{"formula": "Ba2ScTaO6", "sg": "Pmm2", "xc": "PBEsol", "reciprocal of the direction-averaged inverse hole effective mass [m_e]": 1.635}
{"formula": "FeB-type hafnium monosilicide", "xc": "LDA", "cell volume per atom [Å³ per atom]": 16, "experimental value": "volume = 16.97 Å³/atom (diffraction)"}
{"formula": "hexagonal lanthanum oxide", "sg": "P-3m1, #164", "case": "(0001) biaxial strain, ε = -2.4%", "xc": "PBEsol", "calculated bandgap energy [eV]": 3.7, "experimental value": "unstrained La2O3 (P-3m1): band gap = 6.0 eV (indirect, approximate)"}
{"formula": "tetragonal BaK3Se2I", "sg": "P4/mmm, #123", "case": "lattice parameters set to K3BaSe2Br values", "xc": "PBEsol", "calculated bandgap energy [eV]": 1.1}
{"formula": "CaAl2HfO6", "sg": "R32", "xc": "r²SCAN", "heat of formation [eV atom⁻¹]": -3.4}
{"formula": "trigonal Mn2PI", "sg": "P3m1, #156", "xc": "revTPSS", "magnetic moment per atom [μB/atom]": 0.0}
{"formula": "InAgAu2Sn2", "sg": "Immm", "xc": "PBEsol", "density of states N(E) averaged over approximately EF ± 0.2 eV [states/eV per atom]": 0.419}
{"formula": "orthorhombic TaZrYLu", "sg": "Pmm2, #25", "case": "at 4 GPa", "xc": "PBEsol", "cell volume per atom [Å³ per atom]": 22}
{"formula": "Al2SeS", "sg": "P-6m2", "xc": "PBE+D3(BJ)", "lowest ω_opt(Γ) (< 0 if imaginary) [cm^-1]": 25.57, "average high-frequency dielectric constant": 6.413}
{"formula": "high-temperature tetragonal niobium oxyphosphate", "case": "(001) biaxial strain, ε = -2%", "xc": "HSE06@PBE", "calculated bandgap energy [eV]": 5.5}
{"formula": "tetragonal Ru2Ta3", "sg": "P4/mmm, #123", "case": "at 3 GPa", "xc": "SevenNet-l3i5 (machine-learned potential)", "cell volume per atom [Å³ per atom]": 16}
{"formula": "NaCl-type sodium hydride", "case": "(001) biaxial strain, ε = -0.75%", "xc": "HSE06@PBE", "calculated bandgap energy [eV]": 4.9}